{"formula": "Ba4Y3AgAl4O15", "sg": "P3m1", "case": "pair: Ba Y", "xc": "a learned potential", "minimum ΔE_swap for one atom pair (MLIP energies and geometries, no DFT relaxation) [eV]": 1.79, "E(lowest other ordering) − E(crystal) from an ML potential (ML-relaxed cells without DFT relaxation, smallest cells only unless clearly negative in another) [meV atom⁻¹]": 32}
{"formula": "2H-MoS2", "sg": "P63/mmc", "case": "temperature: 300", "xc": "r²SCAN+rVV10", "c-axis lattice thermal conductivity at room temperature from the Boltzmann transport equation with r2SCAN [W/m·K]": 4.31, "measured": "thermal conductivity = 4.75 W/(m K) (along c, 295 K, time-domain thermoreflectance)"}
{"formula": "Ge3N4", "sg": "P-43m", "xc": "DFT (r2SCAN)", "density ρ [g/cm3]": 5.57, "energy above the convex hull of competing phases [meV atom⁻¹]": 184, "atomization energy per atom [eV atom⁻¹]": 4.38, "measured": "Ge3N4 (rhombohedral, R-3): density = 5.25 g/cm³ (pycnometry)"}
{"formula": "MoB3As5", "sg": "P3m1", "case": "temperature: 300", "xc": "DFT (r2SCAN)", "c-axis lattice thermal conductivity at room temperature from the Boltzmann transport equation with r2SCAN [W/m·K]": 41.35}
{"formula": "Li2In3Ge3", "sg": "P3m1", "xc": "DFT (r2SCAN)", "total magnetic moment per atom [Bohr magnetons per atom]": 0.00}
{"formula": "Bi3FeO6", "sg": "Cmc21", "xc": "r²SCAN+U", "total magnetic moment per atom [Bohr magnetons per atom]": 0.00}
{"formula": "intermetallic MnNiAl4", "sg": "P1", "xc": "DFT (r2SCAN)", "density ρ [g/cm3]": 4.54, "atomization energy per atom [eV atom⁻¹]": 4.00, "total density of states (TDOS) at E_F [per eV per atom]": 0.259}
{"formula": "Mg2NbO2F3", "sg": "Pmn21", "case": "temperature: 300", "xc": "Boltzmann equation in PET-MAD, on a structure that the potential relaxed and DFT didn't", "mean LTC at room temperature (phonon Boltzmann equation, machine-learned force field) [W/m·K]": 11.43, "phonon thermal conductivity in the direction of highest conductivity at room temperature from Boltzmann transport calculations with an ML potential [W/m·K]": 21.57, "smallest principal value of the MLIP-based BTE lattice thermal conductivity tensor at room temperature [W/m·K]": 2.60, "ratio of largest to smallest principal lattice thermal conductivity at room temperature from the phonon Boltzmann equation with a machine-learnt potential": 8.30, "mean phonon thermal conductivity κ_ph at room temperature for isotopically pure material (Boltzmann transport, machine-learned force field) [W/m·K]": 11.53, "average fractional linewidth Γ/ω at room temperature from the phonon BTE with an ML potential [%]": 1.19}
{"formula": "intermetallic HoScGa", "sg": "Pnma", "case": "(101) surface plane", "xc": "DFT (r2SCAN)", "surface energy σ [J m-2]": 1.27}
{"formula": "calcium gallate", "sg": "Pna21", "case": "(110) surface plane", "xc": "DFT (r2SCAN)", "remark": "may be polar", "surface energy σ [J m-2]": 1.31}
{"formula": "terbium iron chromium oxide Tb4FeCr3O12", "sg": "P2/m", "xc": "r²SCAN+rVV10", "remark": "without scattering by spins", "BTE-calculated LTC along the a axis at room temperature using r2SCAN [W/m·K]": 10.82, "b-axis κ_l at room temperature obtained by solving the BTE with the r²SCAN functional [W/m·K]": 15.06, "c-axis lattice thermal conductivity at room temperature from the Boltzmann transport equation with r2SCAN [W/m·K]": 9.11, "direction-averaged phonon thermal conductivity of the isotopically pure crystal at room temperature from the Boltzmann transport equation with r2SCAN [W/m·K]": 11.70, "lattice thermal conductivity along the most conductive direction at room temperature (BTE, r2SCAN) [W/m·K]": 15.06}
{"formula": "calcium cadmium arsenide Ca2CdAs2", "sg": "Cmc21", "case": "element: Cd", "xc": "a learned potential, harmonic, on a structure that the potential relaxed and DFT didn't", "wavenumber of the lowest-lying q = 0 optical phonon computed with an ML potential (negative for an unstable mode) [cm⁻¹]": 71, "highest Γ-point phonon frequency without LO-TO splitting (machine-learning potential) [cm⁻¹]": 252, "phonon ω_min over cell-doubling q (ML potential, < 0 if imaginary) [cm⁻¹]": 35, "imaginary soft-mode frequency from an ML potential (most negative value, 0 if none) [cm⁻¹]": 0, "phonon ω_max (MLIP) [cm⁻¹]": 260, "average phonon frequency from a machine-learning interatomic potential [cm⁻¹]": 146}
{"formula": "Rh2O3", "sg": "Pbcn", "xc": "a fit to the RPA's screening (on r²SCAN's bands)", "range-separation parameter of the model dielectric function [Å⁻¹]": 1.50}
{"formula": "SbB3O6", "sg": "C2", "xc": "DFT (r2SCAN)", "heat of formation [eV atom⁻¹]": -2.29}
{"formula": "CuAu-type MgIn", "case": "(110) surface plane", "xc": "DFT (r2SCAN)", "surface energy σ [J m-2]": 0.65}
{"formula": "magnesium iron palladium oxide MgFe2PdO6", "sg": "Pna21", "xc": "PBEsol+DMFT at 600 K with no U on the anions", "threshold energy hν for an absorption coefficient of 5 per μm (insulator, DMFT) [eV]": 1.2, "absorption coefficient at a wavelength of 633 nm from dynamical mean-field theory [per μm]": 15.3, "R(633 nm) from DMFT [%]": 22, "calculated paramagnetic bandgap E_g in the dynamical mean-field theory optics calculation [eV]": 0.9, "share of incident solar energy absorbed by a 200 nm thin film in DMFT [%]": 78}
{"formula": "tantalum beryllium boride TaBeB", "sg": "P63/mmc", "xc": "DFT (PBEsol)", "electron-phonon resistivity at room temperature along the direction of highest conductivity [μΩ·cm]": 9.56, "ρ_max/ρ_min over crystal directions": 1.06, "resistivity due to phonon scattering at 77 K, calculated with Ziman's formula [μΩ·cm]": 1.03, "temperature coefficient of the phonon-limited resistivity at room temperature [% per K]": 0.459, "electron momentum relaxation time at room temperature (Drude model) [fs]": 58.4, "plasma frequency (PBEsol) [eV]": 2.91}
{"formula": "Cs4Ba3Bi(CO3)4SeF3", "sg": "Pmm2", "case": "(100) surface plane", "xc": "r²SCAN+rVV10", "surface energy σ [J m-2]": 0.30}
{"formula": "Cd2Ge3TeS5", "sg": "Cc", "case": "(11-1) surface plane", "xc": "DFT (r2SCAN)", "surface energy σ [J m-2]": 0.22}
{"formula": "rubidium zinc gold telluride RbZnAuTe2", "sg": "Pbcm", "case": "temperature: 300", "xc": "Boltzmann equation in PET-MAD, on a structure that the potential relaxed and DFT didn't", "ratio of coherences' conductivity κ_C to total lattice thermal conductivity at room temperature (Boltzmann equation, machine-learned force field) [%]": 26.56, "relative weight of the four-phonon channel in the scattering of phonons that carry heat, from MLIP-based Boltzmann transport at room temperature [%]": 21.0, "phonon mean free path at 50% cumulative lattice thermal conductivity at room temperature (BTE, machine-learning potential) [nm]": 6.4, "300 K lattice thermal conductivity (LTC) along a from the Peierls–Boltzmann equation using a machine-learned potential [W/m·K]": 0.53, "MLIP-BTE κ_l ∥ b at room temperature [W/m·K]": 0.23, "c-axis lattice thermal conductivity at room temperature from the Boltzmann transport equation with a machine-learned potential [W/m·K]": 0.45}
{"formula": "SrBe(CN2)2", "sg": "Pnma", "xc": "r²SCAN+rVV10", "bulk modulus K [GPa]": 66}
{"formula": "strontium nickel oxide Sr3Ni2O5", "sg": "Immm", "xc": "r²SCAN+U", "bulk modulus K [GPa]": 122}
{"formula": "bismuth(III) telluride", "sg": "P63/mmc", "xc": "vdW-DF-cx", "volume [Å³/atom]": 34.9, "measured": "Bi2Te3 (R-3m): volume = 33.95 Å³/atom (diffraction)"}
{"formula": "gallium rhodium oxide Ga3Rh5O12", "sg": "R3", "xc": "DFT (r2SCAN)", "bulk modulus K [GPa]": 243}
{"formula": "DyTaN2", "sg": "Pnma", "case": "(010) surface", "xc": "DFT (r2SCAN)", "surface energy σ [J m-2]": 2.18}
{"formula": "HfSnTe3", "sg": "Fddd", "case": "temperature: 600, bands: hse06, carriers: holes, doping: 19", "xc": "r²SCAN's bands fitted to HSE06's (with spin-orbit coupling)", "electronic band gap used (HSE06 hybrid functional, spin-orbit effects included) [eV]": 1.09}
{"formula": "ZnGaON", "sg": "P3m1", "xc": "hybrid DFT (HSE06)", "calculated minimum direct band gap [eV]": 2.65, "calculated band gap in the presence of spin-orbit coupling [eV]": 2.64, "density ρ [g/cm3]": 5.90, "energy above the convex hull of competing phases [meV atom⁻¹]": -5}
{"formula": "tungsten phosphide", "sg": "I41md", "case": "(112) surface plane", "xc": "DFT (r2SCAN)", "surface energy σ [J m-2]": 1.70}
{"formula": "Li2Zr2Rh2TlSb", "sg": "I-42d", "xc": "r²SCAN+rVV10", "G [GPa]": 66, "E-modulus [GPa]": 170}
{"formula": "barium copper antimonide BaCu2Sb4", "sg": "Fddd", "xc": "r²SCAN+rVV10", "volume [Å³/atom]": 28.5}
{"formula": "sillimanite (Al2SiO5)", "sg": "Pnma", "case": "temperature: 300", "xc": "Boltzmann equation in r²SCAN", "average κ_L at room temperature (BTE, r2SCAN) [W/m·K]": 18.79, "worst-direction phonon thermal conductivity k_ph at room temperature (Boltzmann transport, r2SCAN) [W/m·K]": 13.27, "ratio of κ_L in the most conductive direction to that in the least conductive at room temperature (Boltzmann transport, r²SCAN)": 2.18, "mean relative phonon linewidth at room temperature (BTE, r2SCAN) [%]": 0.85, "r2SCAN BTE coherent share of κ_lat at room temperature [%]": 4.07, "measured": "thermal conductivity = 9.11 W/(m K) (sillimanite, 298 K)"}
{"formula": "titanium tungsten nitride TiW3N4", "sg": "Pm-3m", "case": "(221) surface plane", "xc": "DFT (r2SCAN)", "remark": "perhaps lowered by a distortion", "surface energy σ [J m-2]": 0.42}